| formula | symmetry | case | functional | remark | result | expt. |
|---|---|---|---|---|---|---|
| krypton | P6_3/mmc, hexagonal | - | PET-OMat-S+D3(BJ) (machine-learned potential) | - | lowest optical phonon at the zone centre (negative if imaginary) 18.71 cm⁻¹ | - |
| wurtzite zinc telluride | P6_3mc, hexagonal | - | PBEsol | - | lowest optical phonon at the zone centre (negative if imaginary) 42.27 cm⁻¹; mean lattice thermal conductivity at 300 K 17.59 W/(m K); lattice thermal conductivity across the c axis at 300 K 17.47 W/(m K); lattice thermal conductivity along the c axis at 300 K 17.82 W/(m K); mean lattice thermal conductivity at 300 K with a single isotope of each element 18.23 W/(m K) | ZnTe (F-43m): thermal conductivity = 18 W/(m K) (300 K), thermal conductivity = 0.18 W/(cm K) (300 K, lattice part); ZnTe (cubic, F-43m): thermal conductivity = 0.18 W/(cm K), or 18 W/(m K) (300 K) |
| TaTlK2Se4 | I-42m, tetragonal | -1.2% biaxial strain in the (001) plane | r2SCAN | - | lowest optical phonon at the zone centre (negative if imaginary) 38.71 cm⁻¹; mean electronic relative permittivity 5.021; long-wavelength refractive index (mean over directions) 2.241; birefringence (extraordinary less ordinary index) 0.349 | - |
| beta-lead dioxide | P4_2/mnm, tetragonal | +2.4% biaxial strain in the (100) plane | PET-OMAD-S (machine-learned potential) | - | lowest optical phonon at the zone centre (negative if imaginary) 83.93 cm⁻¹ | - |
| rubidium iodate | R3m, rhombohedral | on the lattice of CsIO3 | r2SCAN | - | lowest optical phonon at the zone centre (negative if imaginary) 52.59 cm⁻¹; mean electronic relative permittivity 2.963; long-wavelength refractive index (mean over directions) 1.721; birefringence (extraordinary less ordinary index) -0.121 | - |
| CdSb2PbO6 | R3, rhombohedral | - | PBEsol | - | lowest optical phonon at the zone centre (negative if imaginary) 71.03 cm⁻¹; mean electronic relative permittivity 5.941; long-wavelength refractive index (mean over directions) 2.438 | - |
| Pb4PBiO | I4mm, tetragonal | - | r2SCAN | - | lowest optical phonon at the zone centre (negative if imaginary) -98.65 cm⁻¹ | - |
| AsPO4 | Cmcm, orthorhombic | - | LDA | doubtful: it relaxed to a cell whose proportions differ from the given one's by over 8% | lowest optical phonon at the zone centre (negative if imaginary) 27.43 cm⁻¹ | - |
| PtTe2 | P-3m1 | -1.6% biaxial strain in the (0001) plane | r2SCAN | - | lowest optical phonon at the zone centre (negative if imaginary) 119.7 cm⁻¹ | - |
| AgScTe2 | P-3m1, trigonal | - | r2SCAN | - | lowest optical phonon at the zone centre (negative if imaginary) 52.48 cm⁻¹ | - |
| Cu2LiNaBr4 | I222, orthorhombic | - | PBEsol | doubtful: it relaxed to a cell whose proportions differ from the given one's by over 8% | lowest optical phonon at the zone centre (negative if imaginary) 18.16 cm⁻¹; mean electronic relative permittivity 4.027; long-wavelength refractive index (mean over directions) 2.007 | - |
| strontium hafnate | Cmcm, orthorhombic | -2% biaxial strain in the (001) plane | PBEsol | - | lowest optical phonon at the zone centre (negative if imaginary) -76.82 cm⁻¹; mean electronic relative permittivity 4.496; long-wavelength refractive index (mean over directions) 2.120 | - |